{"formula": "Pb5SnPt6", "sg": "#155", "case": "under biaxial strain of -0.75% in the (0001) plane", "xc": "rev-vdW-DF2", "volume [Å³/atom]": 22.7}
{"formula": "high-temperature tetragonal NbPO5", "case": "under biaxial strain of +0.8% in the (100) plane", "xc": "DFT-r2SCAN", "volume [Å³/atom]": 12.3, "measured": "unstrained NbPO5 (P4/n): volume = 11.97 Å³/atom (298 K, diffraction)"}